{"formula": "rock-salt YN", "case": "substitutional Au impurity at the Y site (Au_Y), 1 in 16", "xc": "DFT (r2SCAN)", "calculated maximum bandgap in the neighbourhood of the Fermi energy [eV]": 0.493, "calculated occupied-unoccupied gap [eV]": 0.000, "expt.": "undoped YN (Fm-3m): band gap = 1.5 eV"}
{"formula": "tetragonal SrTiO3", "case": "substitutional Ag impurity at the Ti site (Ag_Ti), 1 in 8", "xc": "hybrid DFT (HSE06)", "calculated maximum bandgap in the neighbourhood of the Fermi energy [eV]": 0.990, "calculated occupied-unoccupied gap [eV]": 0.000, "expt.": "SrTiO3 (perovskite, I4/mcm): band gap = 3.25 eV (single crystal, 8 K, time-gated photoluminescence)"}
{"formula": "Ag1 Sc1 Se4 Zr1", "sg": "Imma, no. 74", "case": "neutral Sc-site vacancy (V_Sc), 28-atom cell", "xc": "DFT (r2SCAN)", "calculated maximum bandgap in the neighbourhood of the Fermi energy [eV]": 0.627, "calculated occupied-unoccupied gap [eV]": 0.000}
{"formula": "Mg3 Mo1 O6", "sg": "R3, no. 146", "case": "substitutional Au impurity at the Mg site (Au_Mg) (site 2 of 3), 8.33% Au", "xc": "hybrid DFT (HSE06)", "remark": "doubtful: the run may have ended in a false, metastable or unconverged electronic or spin state", "calculated maximum bandgap in the neighbourhood of the Fermi energy [eV]": 1.135, "calculated occupied-unoccupied gap [eV]": 0.000}
{"formula": "Cd2 Mg1 O4 Sn1", "sg": "Amm2, no. 38", "case": "neutral Mg-on-Cd antisite defect (Mg_Cd), 32-atom cell", "xc": "r²SCAN+D3(BJ)", "remark": "doubtful: a label or description may not fit the structure that was computed", "calculated maximum bandgap in the neighbourhood of the Fermi energy [eV]": 1.040}
{"formula": "TiO2-II", "sg": "Pbcn", "xc": "hybrid DFT (HSE06)", "calculated maximum bandgap in the neighbourhood of the Fermi energy [eV]": 4.193, "calculated occupied-unoccupied gap [eV]": 4.193, "expt.": "TiO2 (Pbcn): optical gap = 3.18 eV (nanostructure, roughly, taken as an indirect gap, at an unstated temperature, by EELS and diffuse reflectance, on a nanocrystalline powder)"}
{"formula": "hexagonal Mg3BN3", "case": "substitutional Cr impurity at the Mg site (Cr_Mg) (4-fold site), 1 in 18", "xc": "HSE12s", "calculated maximum bandgap in the neighbourhood of the Fermi energy [eV]": 2.259, "calculated occupied-unoccupied gap [eV]": 2.259, "net spin magnetisation per cell [μ_B]": 4, "highest spin moment of any atom [μ_B]": 3.221}
{"formula": "Cr1 Na1 Se2", "sg": "P-3m1, no. 164", "case": "substitutional Mn impurity at the Cr site (Mn_Cr), 1 in 9", "xc": "SCAN+rVV10", "calculated maximum bandgap in the neighbourhood of the Fermi energy [eV]": 0.941, "calculated occupied-unoccupied gap [eV]": 0.000}
{"formula": "ordered In0.25Al0.75As", "sg": "P-4m2, no. 115", "xc": "DFT-PBEsol", "calculated maximum bandgap in the neighbourhood of the Fermi energy [eV]": 1.000, "calculated occupied-unoccupied gap [eV]": 1.000}
{"formula": "Al1 As1 Ga5 Sb5", "sg": "Pm, no. 6", "xc": "hybrid DFT (HSE06)", "calculated maximum bandgap in the neighbourhood of the Fermi energy [eV]": 0.550, "calculated occupied-unoccupied gap [eV]": 0.550}
{"formula": "Al1 F1 O4 Se1", "sg": "P-1, no. 2", "case": "neutral O-site vacancy (V_O) (site 1 of 4), 28-atom cell", "xc": "hybrid DFT (HSE06)", "calculated maximum bandgap in the neighbourhood of the Fermi energy [eV]": 4.905, "calculated occupied-unoccupied gap [eV]": 4.905}
{"formula": "Hf2TiGeO8", "sg": "Cmmm", "xc": "DD-RSH-CAM", "calculated maximum bandgap in the neighbourhood of the Fermi energy [eV]": 4.440, "calculated occupied-unoccupied gap [eV]": 4.440}
{"formula": "Ba2BiNbO6", "sg": "R-3", "case": "neutral Ba vacancy, 30-atom cell", "xc": "DFT-PBEsol", "remark": "doubtful", "calculated maximum bandgap in the neighbourhood of the Fermi energy [eV]": 1.721, "expt.": "Ba2BiNbO6 (double perovskite, R-3): band gap = 2.8 eV (film, 300 K, UV-vis-NIR absorption)"}
{"formula": "Ba1 Cu3 In1 S4", "sg": "Ama2, no. 40", "xc": "hybrid DFT (HSE06)", "calculated maximum bandgap in the neighbourhood of the Fermi energy [eV]": 2.032, "calculated occupied-unoccupied gap [eV]": 2.032, "expt.": "band gap = 2.02 eV (UV-vis diffuse reflectance)"}
{"formula": "Al3 Ga4 In1 N8", "sg": "Cm, no. 8", "case": "neutral Al-site vacancy (V_Al) (site 2 of 3), 32-atom cell", "xc": "DFT (r2SCAN)", "remark": "doubtful", "calculated maximum bandgap in the neighbourhood of the Fermi energy [eV]": 0.648}
{"formula": "stannite Cu2CoSnSe4", "xc": "HSE12s", "calculated maximum bandgap in the neighbourhood of the Fermi energy [eV]": 1.150, "calculated occupied-unoccupied gap [eV]": 1.150, "highest spin moment of any atom [μ_B]": 2.659}